First-principles data

Crystal & Space group & Case & Functional & Remark & Result & experiment \\
\hline
WMoSe₂Te₂ & Cm & uniaxial [010] strain of -2.4% & DFT (LDA) & - & computed minimum direct band gap 0.944 eV & - \\
KFe₂As₂ & I4/mmm & uniaxial [110] strain of -4.5% & MACE-MPA-0 (machine-learned potential) & - & volume 20 Å³ per atom & - \\
Al₄PAs₂Sb & Pmm2 & uniaxial [001] strain of -1% & HSE06@PBE & - & computed minimum direct band gap 1.614 eV & - \\
MnFe₂Co & C2/m & - & DFT-PBE & - & shortest Mn nearest-neighbour distance 2.436 Å; d_max from Mn to its first coordination shell 2.468 Å & - \\
Si₃C₂Ge & Cm & - & DFT-PBEsol & - & shortest C nearest-neighbour distance 1.873 Å; d_max from C to its first coordination shell 2.096 Å & - \\
β-gallium(II) sulfide & P6₃/mmc & starting from the P63/mmc structure & PBE+D3(BJ) & - & volume 22 Å³ per atom & volume 21.57 Å³/atom (diffraction) \\
InGa₂P₂As & Imm2 & - & PBE+D3(BJ) & doubtful: it includes the strain energy of another functional's geometry & enthalpy of formation -0.3 eV per atom & - \\
In3GaSe4 & P3m1 & - & PBE+D3(BJ) & - & cell parameter a 3.967 Å; unit cell dimension c 32.92 Å; density ρ 5.405 g/cm3; mean nearest-neighbour distance 2.617 Å & - \\
MoCr₂Ge₆ & C222 & fixed MoCr₂Si₆ cell & DFT-PBE & doubtful: the gap is so narrow that the bands may be crossed or inverted & computed minimum direct band gap 0.288 eV & - \\
MgZnO₂ & P-6m2 & uniaxial [0001] strain of +1.6% & PET-OMAD-S (machine-learned potential) & - & wavenumber of the lowest-lying optical phonon at the Brillouin zone centre (negative if imaginary) 173.3 cm^-1 & - \\
MoSSe & P-6m2 & - & GW (G0W0@PBE) & doubtful & computed band gap 1.1 eV & MoSSe (Janus 1H monolayer, P3m1): optical gap 1.75 eV (monolayer, 77 K, photoluminescence) \\
TaNbVN₃ & P3m1 & (0001) in-plane biaxial strain of +1.2% & PW91 & doubtful & DOS within ~0.2 eV of EF 0.132 states/eV per atom & - \\
ZrPtS2Se2 & - & sheet, -0.75% biaxial strain in its plane & DFT-PBEsol & - & hole effective mass (harmonic mean over directions) 0.687 mₑ; strain energy per atom 1.304 meV atom⁻¹; average in-plane stress σ2D (+ tensile, − compressive) -0.666 N/m & - \\
AlGa3N4 & P3m1 & -0.75% uniaxial strain along [11-20] & AM05 & - & CBM effective mass 0.20 mₑ & - \\
Mg₃FeTe₄ & P-4m2 & - & DFT (LDA) & - & volume 30 Å³ per atom & - \\
Sn₃SSeTe & I4mm & - & RPBE & - & computed band gap 0.4 eV & - \\